With PBE+D3, we obtain for LaCuOS [P4/nmm, no. 129] a calculated E_gap of 1.62 eV. In the lab, LaCuOS (P4/nmm) shows a band gap of 3.1 eV (ZrCuSiAs type).
With DD-r2SCANH with spin-orbit coupling, we obtain for BiCu3S3 [P212121, no. 19] (on the r2SCAN structure) a calculated E_gap of 1.16 eV. When it is measured, the optical gap is 1.45 eV (approximate value).
Calculations on MgBr2 [P-3m1] with B3LYP (remark: it relaxed far from the starting structure) yield a calculated E_gap of 6.21 eV. As measured, it has a band gap of 8.2 eV.
Calculations on tetragonal SrC2 with r2SCAN+rVV10 yield a calculated E_gap of 1.91 eV.
Calculations on orthorhombic PdSe2 [Pbca, no. 61] (on the r2SCAN structure) with PBE0 yield a calculated E_gap of 1.65 eV. As measured, PdSe2 (Pbca) has a band gap of 0.4 eV (thermal gap).
Calculations on TlAgTe2 [I-4m2, no. 119] with HSE06, corrected for spin-orbit coupling yield a calculated E_gap of 0.00 eV. When TlAgTe2 (phase not stated) is measured, the band gap is 0.6 eV.
With r2SCAN0, we obtain for cubic BaZrO3 a calculated E_gap of 5.88 eV. In experiments on it, the optical gap is 4.76 eV (assuming an indirect gap, at an unstated temperature, from a Tauc plot of transmission, on a single crystal).
With HSE06 with spin-orbit coupling, we obtain for rock salt BaSe (on the r2SCAN+rVV10 structure) a calculated E_gap of 2.66 eV. When it is measured, the band gap is 3.6 eV.
Calculations on CuAlTe2 [I-42d, no. 122] (on the r2SCAN+rVV10 structure) with CAM-B3LYP yield a calculated E_gap of 4.79 eV. As measured, CuAlTe2 (I-42d) has a band gap of 2.06 eV.
With RPBE, we obtain for BaZnP2O7 [P-1, no. 2] a calculated E_gap of 4.42 eV.
Calculations on ZnCr2Se4 [Fd-3m] (on the r2SCAN structure) with LAK yield a calculated E_gap of 0.88 eV. Measurements on it find an optical gap of 1.28 eV (at room temperature, by optical measurement, on a single crystal).
Calculations on KPb2Cl5 [P21/c, no. 14] with hybrid DFT (HSE06) (remark: it relaxed far from the starting structure) yield a calculated E_gap of 4.64 eV. In experiments on KPb2Cl5 (P21/c), the band gap is 4.79 eV (monoclinic).
Calculations on Bi2ZnB2O7 [Pba2] (on the r2SCAN structure) with PBE0 yield a calculated E_gap of 4.43 eV. When Bi2ZnB2O7 (phase not stated) is measured, the band gap is 3.03 eV.
With hybrid DFT (HSE06), we obtain for KH3Se2O6 [Pbcn, no. 60] a calculated E_gap of 6.47 eV. When it is measured, the optical gap is 4.9 eV (single crystal, 298 K, approximate value, optical absorption edge).
Calculations on Hg3Se2Br2 [C2/m, no. 12] (on the r2SCAN+rVV10 structure) with r2SCANh yield a calculated E_gap of 2.35 eV. In experiments on it, the band gap is 2.22 eV (direct).
With OFR2, we obtain for monoclinic CuF2 a calculated E_gap of 0.87 eV.
Calculations on orthorhombic SnS [Pnma, no. 62] with DFT (LDA) yield a calculated E_gap of 0.51 eV. Experiment gives it a band gap of 1.09 eV (orthorhombic, 300 K).
With G0W0 from PBE, we obtain for Cs2Sb [Pnma, no. 62] (on the r2SCAN+rVV10 structure) a calculated E_gap of 1.05 eV.
Calculations on half-Heusler HfPtSn with r2SCAN+D3 yield a calculated E_gap of 1.07 eV.
With PBE+D3, we obtain for distorted-rutile NbO2 [I41/a, no. 88] a calculated E_gap of 0.46 eV. In experiments on NbO2 (I41/a), the band gap is 0.88 eV.
With mTASK, we obtain for rock salt NaBr [Fm-3m, no. 225] (on the r2SCAN+rVV10 structure) a calculated E_gap of 8.74 eV. Measurements on it find a band gap of 7.5 eV (NaCl structure, approximate value).
With G0W0 from HSE06, we obtain for beta-RuP4 (on the r2SCAN structure) a calculated E_gap of 1.85 eV. As measured, it has a band gap of 0.64 eV (h, triclinic, powder, 400 to 550 K, thermal gap, twice the resistivity activation energy, resistivity vs temperature).
With CAM-B3LYP, we obtain for Sr2(VO)3(SeO3)5 [Pnma, no. 62] (on the r2SCAN+U structure) a calculated E_gap of 7.48 eV.
Calculations on Sm2Mn3Sb4S12 [C2/m, no. 12] (on the r2SCAN structure) with CAM-B3LYP (remark: 4f levels left out) yield a calculated E_gap of 4.23 eV. Measurements on Sm2Mn3Sb4S12 (C2/m) find an optical gap of 1.5 eV.
With vdW-DF3-opt2, we obtain for TlCl [Pm-3m, no. 221] a calculated E_gap of 1.98 eV. Experimentally, it has a band gap of 3.2 eV (single crystal, luminescence excitation spectra).
With DFT (PBE), we obtain for vacancy-ordered double perovskite Cs2SnBr6 [Fm-3m, no. 225] a calculated E_gap of 1.46 eV.
Calculations on K3Ta2AsSe11 [Cc, no. 9] with HSEsol yield a calculated E_gap of 1.96 eV.
With B3LYP, we obtain for cubic InAs [F-43m, no. 216] (on the r2SCAN+rVV10 structure) a calculated E_gap of 0.52 eV. Measurements on InAs (F-43m) find a band gap of 0.35 eV (300 K).
With G0W0 from HSE06, we obtain for CdSnP2 chalcopyrite (on the r2SCAN+rVV10 structure) a calculated E_gap of 1.33 eV. When CdSnP2 (I-42d) is measured, the band gap is 1.15 eV (chalcopyrite).
Calculations on hashemite (BaCrO4) (on the r2SCAN structure) with HLE17 yield a calculated E_gap of 2.96 eV. Experiment gives it a band gap of 2.63 eV.
With HSE06 with spin-orbit coupling, we obtain for tetragonal BiOI (on the r2SCAN+rVV10 structure) a calculated E_gap of 1.89 eV. In the lab, BiOI (P4/nmm) shows a band gap of 1.8 eV.
Calculations on Bi4GeTe7 [P-3m1, no. 164] (on the r2SCAN+rVV10 structure) with PBE0 yield a calculated E_gap of 1.45 eV. Experimentally, it has a band gap of 0.22 eV (0 K, intrinsic conductivity against temperature).